Calculated properties

| formula | symmetry | system | theory | remark | result | lab value |
|---|---|---|---|---|---|---|
| CaAg$_{2}$AlS$_{4}$ | I$\bar{4}$2m, #121 | neutral aluminum vacancy (V$_{Al}$), 32-atom simulation cell | DFT (PBEsol) | - | electronic density of states near the Fermi level (within about 0.4 eV) 0.333 states/eV per atom | - |
| MgSc$_{3}$N | P1, #1 | arsenic replacing nitrogen (As$_{N}$) (site 2 of 2), 1-in-6 replacement | OFR2 | - | electronic density of states near the Fermi level (within about 0.4 eV) 0.934 states/eV per atom | - |
| Mg$_{4}$PdAl(100) surface | I422, #97 | film 10.1 angstroms in thickness | r²SCAN+rVV10 | - | electron work function 3.66 eV | - |
| ThZrTiO$_{6}$ | Cm, #8 | - | DFT (PBEsol) | - | calculated band gap E$_{g}$ 3.28 eV | - |
| Sn$_{2}$Ge$_{3}$C(100) surface | Imm2, #44 | film 7.8 angstroms in thickness | HISS | - | electron affinity 4.12 eV | - |
| BeZn$_{2}$STe$_{2}$ | P6$_{3}$mc, #186 | - | DFT (r2SCAN) | - | cell volume per atom 23.5 Å³ per atom | - |
| BaCuAs | I41md | (110) surface, 4.7 Å film | HISS | - | electron affinity 2.44 eV | - |
| NiCu6Al | P4/mmm | Au substituting for Cu (next to 2 Al, 8 Cu and 2 Ni), 1 in 24 | DFT (r2SCAN) | - | a-axis lattice constant 3.639 Å; cell parameter along the c axis 7.113 Å; average nearest-neighbor distance at the 12-coordinate dopant site 2.612 Å; relative change in volume per atom 1.825 % | - |
| TiRh4Zn2Ge | P4/mmm | Pb substituting for Ge, 1 in 4 | DFT (PBEsol) | - | electronic density of states near the Fermi level (within about 0.4 eV) 0.362 states/eV per atom | - |
| MgPt$_{3}$ | I4/mmm, #139 | neutral magnesium vacancy (V$_{Mg}$), 32-atom simulation cell | DFT-LDA | - | electronic density of states near the Fermi level (within about 0.4 eV) 0.754 states/eV per atom | - |
| MnSnSe4 | C2/m | sheet, 1 layer | r²SCAN+rVV10 | doubtful: the average over energy may be far from the value at the Fermi level itself, and can even change the other way | electronic density of states near the Fermi level (within about 0.2 eV) 0.131 states/eV per atom; spin polarization ratio near the Fermi energy 22.42 % | - |
| Zr$_{3}$TiRh$_{4}$(110) surface | P4/mmm, #123 | film 11.0 angstroms in thickness | r²SCAN+SOC | doubtful: it includes the strain energy of another functional's geometry | E$_{surf}$ 1.62 J m-2 | - |
| B2 VRu | Pm-3m | Pt substituting for V, 1 in 16 | hybrid DFT (HSE06) | - | ΔE$_{sub}$ -1.84 eV | - |
| Mg$_{3}$ScZr$_{2}$ | C2/m, #12 | neutral scandium on the zirconium site (Sc$_{Zr}$) (next to 5 Mg, 1 Sc and 6 Zr), 36-atom simulation cell | hybrid DFT (HSE06) | - | electronic density of states near the Fermi level (within about 0.4 eV) 0.742 states/eV per atom | - |
| ScCo$_{4}$Al$_{8}$ | I4/mmm, #139 | neutral aluminum vacancy (V$_{Al}$) (next to 5 Al, 4 Co and 1 Sc), 26-atom simulation cell | hybrid DFT (HSE06) | - | electronic density of states near the Fermi level (within about 0.4 eV) 0.386 states/eV per atom | - |
| SrMgH$_{4}$ | Cmc2$_{1}$, #36 | - | DFT (r2SCAN) | - | a-axis lattice constant 3.956 Å; unit cell dimension b 13.52 Å; cell parameter along the c axis 5.563 Å | a = 3.966, b = 13.685, c = 5.575 Å (295 K, neutron powder diffraction, on the paper's own axes) |